{"formula": "HfPt2Au", "sg": "P4/mmm", "xc": "MACE-MPA-0 (machine-learned potential)", "elastic constant C44 [GPa]": 76.43, "Poisson's ratio (Hill average)": 0.352, "longitudinal speed of sound in a polycrystal [km/s]": 4.090, "transverse speed of sound in a polycrystal [km/s]": 1.954, "elastic Debye temperature [K]": 255.3}
{"formula": "BaMoO4", "sg": "I41/amd", "xc": "PET-OMat-S (machine-learned potential)", "elastic constant C44 [GPa]": 13.34, "Poisson's ratio (Hill average)": 0.374, "longitudinal speed of sound in a polycrystal [km/s]": 3.993, "transverse speed of sound in a polycrystal [km/s]": 1.791, "elastic Debye temperature [K]": 222.4, "experiment": "BaMoO4 (I41/a): Debye temperature 295 K (calorimetric, relaxation calorimetry at very low temperatures)"}
{"formula": "TiN", "xc": "LDA", "elastic constant C44 [GPa]": 175.4, "Poisson's ratio (Hill average)": 0.231, "longitudinal speed of sound in a polycrystal [km/s]": 10.32, "transverse speed of sound in a polycrystal [km/s]": 6.102, "elastic Debye temperature [K]": 964.2, "experiment": "C44 163 GPa (cubic), Poisson's ratio 0.23 (298 K), longitudinal speed of sound 9.4 km/s (Brillouin scattering), transverse speed of sound 5.72 km/s (Brillouin scattering), Debye temperature 650 K"}
{"formula": "InAl2As3", "sg": "I-4m2", "xc": "PET-OMAD-S (machine-learned potential)", "elastic constant C44 [GPa]": 39.85, "Poisson's ratio (Hill average)": 0.291, "Vickers hardness (empirical estimate) [GPa]": 4.579, "longitudinal speed of sound in a polycrystal [km/s]": 4.818, "transverse speed of sound in a polycrystal [km/s]": 2.614, "elastic Debye temperature [K]": 298.8}
{"formula": "MnGeN2", "sg": "P63/mmc", "xc": "PET-OMat-S (machine-learned potential)", "elastic constant C44 [GPa]": 123.4, "Poisson's ratio (Hill average)": 0.218, "longitudinal speed of sound in a polycrystal [km/s]": 6.942, "transverse speed of sound in a polycrystal [km/s]": 4.169, "elastic Debye temperature [K]": 619.8}
{"formula": "SrMgZnIn2", "sg": "I-4m2", "xc": "MACE-MPA-0 (machine-learned potential)", "elastic constant C44 [GPa]": 16.86, "Poisson's ratio (Hill average)": 0.331, "longitudinal speed of sound in a polycrystal [km/s]": 3.238, "transverse speed of sound in a polycrystal [km/s]": 1.628, "elastic Debye temperature [K]": 181.7}
{"formula": "Hf3ZrSn2C2", "sg": "P3m1", "xc": "MACE-MPA-0 (machine-learned potential)", "elastic constant C44 [GPa]": 106.5, "Poisson's ratio (Hill average)": 0.252, "longitudinal speed of sound in a polycrystal [km/s]": 5.320, "transverse speed of sound in a polycrystal [km/s]": 3.062, "elastic Debye temperature [K]": 389.5}
{"formula": "CaY2AlO", "sg": "P4/mmm", "xc": "SevenNet-0 (machine-learned potential)", "elastic constant C44 [GPa]": 32.77, "Poisson's ratio (Hill average)": 0.305, "longitudinal speed of sound in a polycrystal [km/s]": 5.757, "transverse speed of sound in a polycrystal [km/s]": 3.047, "elastic Debye temperature [K]": 364.5}
{"formula": "Hf4CO3", "sg": "P4/mmm", "xc": "MACE-MPA-0 (machine-learned potential)", "elastic constant C44 [GPa]": 76.56, "Poisson's ratio (Hill average)": 0.329, "longitudinal speed of sound in a polycrystal [km/s]": 5.063, "transverse speed of sound in a polycrystal [km/s]": 2.556, "elastic Debye temperature [K]": 374.3}
{"formula": "Sc3PdAl3Si2", "sg": "P-62m", "xc": "MACE-MPA-0 (machine-learned potential)", "elastic constant C44 [GPa]": 82.98, "Poisson's ratio (Hill average)": 0.241, "longitudinal speed of sound in a polycrystal [km/s]": 6.798, "transverse speed of sound in a polycrystal [km/s]": 3.971, "elastic Debye temperature [K]": 508.4}
{"formula": "AgCu2Al", "sg": "I-4m2", "xc": "EAM (force field)", "elastic constant C44 [GPa]": 48.88, "Poisson's ratio (Hill average)": 0.378}
{"formula": "Zr2CO", "sg": "R3m", "xc": "PET-OMAD-S (machine-learned potential)", "elastic constant C44 [GPa]": 67.76, "Poisson's ratio (Hill average)": 0.280, "longitudinal speed of sound in a polycrystal [km/s]": 6.732, "transverse speed of sound in a polycrystal [km/s]": 3.723, "elastic Debye temperature [K]": 532.6}
{"formula": "ScNiAs", "sg": "F-43m", "xc": "r2SCAN", "elastic constant C44 [GPa]": 76.83, "Poisson's ratio (Hill average)": 0.255, "longitudinal speed of sound in a polycrystal [km/s]": 6.086, "transverse speed of sound in a polycrystal [km/s]": 3.491, "elastic Debye temperature [K]": 455.8}
{"formula": "NaAgCdSiO4", "sg": "I-4", "xc": "SevenNet-l3i5 (machine-learned potential)", "elastic constant C44 [GPa]": 22.01, "Poisson's ratio (Hill average)": 0.374, "longitudinal speed of sound in a polycrystal [km/s]": 4.886, "transverse speed of sound in a polycrystal [km/s]": 2.192, "elastic Debye temperature [K]": 302.5}
{"formula": "YAuCuSi2", "sg": "I-4m2", "xc": "PET-OMAD-S (machine-learned potential)", "elastic constant C44 [GPa]": 67.08, "Poisson's ratio (Hill average)": 0.293, "longitudinal speed of sound in a polycrystal [km/s]": 4.942, "transverse speed of sound in a polycrystal [km/s]": 2.672, "elastic Debye temperature [K]": 348.1}
{"formula": "Pd2AgGa", "sg": "P4/mmm", "xc": "PET-OMat-S (machine-learned potential)", "elastic constant C44 [GPa]": 55.62, "Poisson's ratio (Hill average)": 0.351, "longitudinal speed of sound in a polycrystal [km/s]": 4.135, "transverse speed of sound in a polycrystal [km/s]": 1.983, "elastic Debye temperature [K]": 265.1}
{"formula": "CdZn5S5Se", "sg": "P3m1", "xc": "Stillinger-Weber (force field)", "elastic constant C44 [GPa]": 27.92, "Poisson's ratio (Hill average)": 0.327, "longitudinal speed of sound in a polycrystal [km/s]": 5.265, "transverse speed of sound in a polycrystal [km/s]": 2.670, "elastic Debye temperature [K]": 322.4}
{"formula": "YCuInAl4", "sg": "P4/mmm", "xc": "SevenNet-l3i5 (machine-learned potential)", "elastic constant C44 [GPa]": 22.40, "Poisson's ratio (Hill average)": 0.359, "longitudinal speed of sound in a polycrystal [km/s]": 4.964, "transverse speed of sound in a polycrystal [km/s]": 2.331, "elastic Debye temperature [K]": 292.3}
{"formula": "GaAlNP", "sg": "P-4m2", "xc": "HSE06", "elastic constant C44 [GPa]": 93.44, "Poisson's ratio (Hill average)": 0.257, "Vickers hardness (empirical estimate) [GPa]": 11.24, "longitudinal speed of sound in a polycrystal [km/s]": 7.649, "transverse speed of sound in a polycrystal [km/s]": 4.374, "elastic Debye temperature [K]": 585.2}
{"formula": "TiW6", "sg": "R-3m", "xc": "EAM (force field)", "elastic constant C44 [GPa]": 128.5, "Poisson's ratio (Hill average)": 0.278, "longitudinal speed of sound in a polycrystal [km/s]": 5.108, "transverse speed of sound in a polycrystal [km/s]": 2.832, "elastic Debye temperature [K]": 371.8}
{"formula": "CoNi8", "sg": "I4/mmm", "xc": "EAM (force field)", "elastic constant C44 [GPa]": 121.9, "Poisson's ratio (Hill average)": 0.299, "longitudinal speed of sound in a polycrystal [km/s]": 5.707, "transverse speed of sound in a polycrystal [km/s]": 3.054, "elastic Debye temperature [K]": 457.6}
{"formula": "ZrTiMoN3", "sg": "P312", "xc": "PET-OMat-S (machine-learned potential)", "elastic constant C44 [GPa]": 162.2, "Poisson's ratio (Hill average)": 0.271, "longitudinal speed of sound in a polycrystal [km/s]": 8.007, "transverse speed of sound in a polycrystal [km/s]": 4.491, "elastic Debye temperature [K]": 673.4}
{"formula": "Ga5N2P2Sb", "sg": "R3m", "xc": "PET-OMat-S (machine-learned potential)", "elastic constant C44 [GPa]": 32.84, "Poisson's ratio (Hill average)": 0.295, "longitudinal speed of sound in a polycrystal [km/s]": 4.930, "transverse speed of sound in a polycrystal [km/s]": 2.660, "elastic Debye temperature [K]": 334.0}
{"formula": "LaYP2", "sg": "P4/mmm", "xc": "PET-MAD-S 1.6 (machine-learned potential)", "elastic constant C44 [GPa]": 40.94, "Poisson's ratio (Hill average)": 0.218, "longitudinal speed of sound in a polycrystal [km/s]": 5.622, "transverse speed of sound in a polycrystal [km/s]": 3.375, "elastic Debye temperature [K]": 378.1}
{"formula": "CdCuSi", "sg": "F-43m", "xc": "PBEsol", "elastic constant C44 [GPa]": 26.55, "Drude plasma energy (mean over directions) [eV]": 7.452, "resistivity times mean free path, ρλ (mean over directions) [10⁻¹⁶ Ω m²]": 9.559, "Poisson's ratio (Hill average)": 0.373, "longitudinal speed of sound in a polycrystal [km/s]": 4.348, "transverse speed of sound in a polycrystal [km/s]": 1.957}
{"formula": "InLuZn", "sg": "P-62m", "xc": "r2SCAN", "elastic constant C44 [GPa]": 61.24, "Poisson's ratio (Hill average)": 0.226, "longitudinal speed of sound in a polycrystal [km/s]": 3.985, "transverse speed of sound in a polycrystal [km/s]": 2.372, "elastic Debye temperature [K]": 283.2}
{"formula": "Sc2Zr3Zn2", "sg": "R3m", "xc": "PET-MAD-S 1.6 (machine-learned potential)", "elastic constant C44 [GPa]": 27.22, "Poisson's ratio (Hill average)": 0.282, "longitudinal speed of sound in a polycrystal [km/s]": 4.674, "transverse speed of sound in a polycrystal [km/s]": 2.576, "elastic Debye temperature [K]": 310.7}
{"formula": "NaCuS", "sg": "P4/nmm", "xc": "PET-OMAD-S (machine-learned potential)", "elastic constant C44 [GPa]": 26.68, "Poisson's ratio (Hill average)": 0.269, "longitudinal speed of sound in a polycrystal [km/s]": 4.622, "transverse speed of sound in a polycrystal [km/s]": 2.600, "elastic Debye temperature [K]": 339.7}
{"formula": "L21 TiPd2In", "xc": "r2SCAN", "elastic constant C44 [GPa]": 68.08, "Poisson's ratio (Hill average)": 0.403}
{"formula": "YAuSTe", "sg": "R-3m", "xc": "rVV10", "elastic constant C44 [GPa]": 4.67, "Poisson's ratio (Hill average)": 0.413}
{"formula": "KNa2Au3Sb2", "sg": "R-3m", "xc": "PBEsol", "elastic constant C44 [GPa]": 19.54, "highest zone-centre vibration of the computed cell [cm⁻¹]": 197.8, "Poisson's ratio (Hill average)": 0.275, "longitudinal speed of sound in a polycrystal [km/s]": 2.625, "transverse speed of sound in a polycrystal [km/s]": 1.462, "elastic Debye temperature [K]": 164.6}
{"formula": "Na2HfI6", "sg": "R-3", "xc": "PET-OMat-S+D3(BJ) (machine-learned potential)", "elastic constant C44 [GPa]": 6.78, "Poisson's ratio (Hill average)": 0.257}